Simulation summary

rhombohedral MnBi₂Se₂Te₂ [R-3m], sheet, 1 layer; PBE+D3(BJ); ionization potential: 5.0 eV
InScAl2O6 [P21/c]; HSE06; calculated Eg (direct): 4.263 eV
monoclinic SnPt₂S₆ [C2/m], sheet, 2 layers; rev-vdW-DF2; calculated Eg (direct): 1.428 eV
ilmenite-type lithium tantalate; MACE-MPA-0 (machine-learned potential); arithmetic mean of the Voigt and Reuss shear moduli: 37.81 GPa; Hill-averaged Young's modulus: 98.29 GPa; C11: 205.6 GPa; C12: 85.66 GPa; C13: 18.49 GPa; C33: 125.8 GPa [experiment: LiTaO3 (R3c): Young's modulus 200 GPa (approximate value); LiTaO3 (trigonal, R3c): shear modulus 92.02 GPa (298 K, Hill average of single-crystal elastic constants)]
rhombohedral ScInN₂ [R-3m], neutral N-site vacancy (V_N), 28-atom cell; r²SCANh; calculated largest eigenvalue gap in the neighborhood of the Fermi level: 2.054 eV; calculated HOMO-LUMO gap: 0.000 eV
rhombohedral phosphorus triiodide [R-3]; PBE+D3(BJ); unit-cell parameter a: 7.000 Å; lattice parameter c: 20.43 Å
beta-gallium telluride, sheet, 3 layers; PBEsol+D3(BJ); electron affinity: 4.0 eV
monoclinic Mn₄Co₃IrSi₄ [Pm]; PET-OMat-S (machine-learned potential); enthalpy of formation: -0.5 eV atom⁻¹
trigonal WSSe [P-3m1], sheet, 2 layers; PBE+D3(BJ); electron affinity: 4.2 eV
chromium, (001) film, about 10 Å thick, with Ni for the outermost Cr; WC (remark: doubtful); net magnetic moment μ: 0.1 μ_B/atom
monoclinic Pb₅S₃Se₂ [C2/m], neutral S-site vacancy (V_S) (site 1 of 2), 30-atom cell, from the pure elements; SCAN (remark: doubtful: it includes the strain energy of another functional's geometry); defect formation enthalpy ΔHf: 2.4 eV
monoclinic HfTiN₂ [C2/m], Hf-site W (W_Hf), 25% W; PBEsol; unit-cell parameter a: 10.15 Å; b-axis lattice constant: 3.069 Å; lattice parameter c: 5.324 Å; average distance from the dopant site to its 6 nearest neighbors: 2.190 Å; ΔV/V (per-atom volumes): -2.017 %
cubic TiW [Pm-3m], neutral Ti antisite on the W site (Ti_W), 32-atom cell; r²SCAN; N(E) within ~0.4 eV of EF: 1.443 states/eV per atom
orthorhombic Li₂PNO₂ [Cmc2₁], neutral native N interstitial (Nᵢ), 48-atom cell; r²SCAN; largest displacement of a host atom: 0.781 Å
monoclinic Ti₂Cr₆CN₃ [C2]; PBEsol; theoretical density: 6.314 g/cm³; nearest-neighbor distance averaged over all atoms: 1.906 Å; unit-cell parameter a: 5.564 Å; b-axis lattice constant: 7.844 Å; lattice parameter c: 5.569 Å; β (conventional cell): 92.07 degrees
w-boron nitride(11-20) surface, 5.1 Å film; HSE06@PBE; ionization potential: 7.5 eV
orthorhombic In₂SeS(100) surface [Pmn2₁], 8.2 Å film; PBE+D3(BJ); calculated energy gap: 1.3 eV
CoCuO4 [Cmmm], (100) surface, 9.1 Å film; MACE-MPA-0 (machine-learned potential); surface energy per unit area: 0.7 J/m²
α-tungsten monoboride, W-site Ta (Ta_W), 25% Ta; r²SCAN; N(E) within ~0.4 eV of EF: 0.286 states/eV per atom
rhombohedral Sc₃InN₄ [R-3m], N-site O (O_N) (next to 3 In and 3 Sc), 1 in 16; PBEsol; unit-cell parameter a: 3.195 Å; lattice parameter c: 31.13 Å; average distance from the dopant site to its 6 nearest neighbors: 2.311 Å; ΔV/V (per-atom volumes): -0.144 %
tetragonal barium tetrafluorostannate, sheet, 1 layer; PBE+D3(BJ); ionization potential: 5.6 eV
orthorhombic Sc₂AlN₃(100) surface [Cmc2₁], 16.0 Å film; TPSS; calculated Eg (direct): 1.026 eV
gallium antimonide; PET-OMat-S (machine-learned potential); arithmetic mean of the Voigt and Reuss shear moduli: 30.34 GPa; Hill-averaged Young's modulus: 74.53 GPa; C11: 74.56 GPa; C12: 31.29 GPa; C44: 38.06 GPa; ν_VRH: 0.228 [experiment: shear modulus 34.2 GPa (isotropic average of measured elastic constants), Young's modulus 76 GPa (cubic, 298 K), C11 90.89 GPa (zinc blende), C12 40.4 GPa (ZnS type, single crystal, adiabatic), C44 43.22 GPa (single crystal, 300 K), Poisson's ratio 0.3 (sphalerite)]
rhombohedral aluminum hydride(11-20) surface [R-3c], 11.2 Å film; PBEsol+D3(BJ); electron affinity: 4.9 eV